Calculations on La3Pd6Zn2Al [P-3m1] with r²SCAN yield a volume of 21 Å³/atom.

Calculations on NaLiMn2Cl6 [R3] with SevenNet-0 (machine-learned potential) yield a volume of 23 Å³/atom.

Calculations on AgCu2Ru [No. 156] with r²SCAN (remark: doubtful) yield a volume of 14 Å³/atom.

Calculations on LiMgPd9W [No. 139] with PBEsol yield a volume of 15 Å³/atom.

With PBEsol, we obtain for Co5Fe4 [No. 139] a volume of 11 Å³/atom.

With PBEsol, we obtain for NbWB [Cmcm] a volume of 13 Å³/atom.

With PET-OMat-S (machine-learned potential), we obtain for Mg2ZnZr2 [No. 139] a volume of 21 Å³/atom.

With SevenNet-l3i5 (machine-learned potential), we obtain for ordered Zr0.5Ti1.5B [No. 8] a volume of 14 Å³/atom.

In experiments on Li6O6U (R-3m), the volume is 11.35 Å³/atom (diffraction). With PBEsol, we obtain for Li6O6U [No. 166] a volume of 11 Å³/atom.

Calculations on N2OTaY [No. 46] with MACE-MPA-0+D3(BJ) (machine-learned potential) yield a volume of 12 Å³/atom.

With PET-MAD-S 1.6+D3(BJ) (machine-learned potential), we obtain for Ba4Cl4Si [No. 12] a volume of 39 Å³/atom.

Calculations on BeIn2N4Si [No. 121] with HSE06 yield a volume of 12 Å³/atom.

Calculations on PdTa5 [No. 2] with EAM (force field) yield a volume of 18 Å³/atom.

Calculations on CrRu2 [No. 12] with MACE-MPA-0 (machine-learned potential) yield a volume of 13 Å³/atom.

Calculations on Al5AuPtSr [No. 44] with r2SCAN+D3(BJ)-ATM yield a volume of 19 Å³/atom.

Calculations on C3HfTi2 [No. 139] with PBEsol yield a volume of 11 Å³/atom.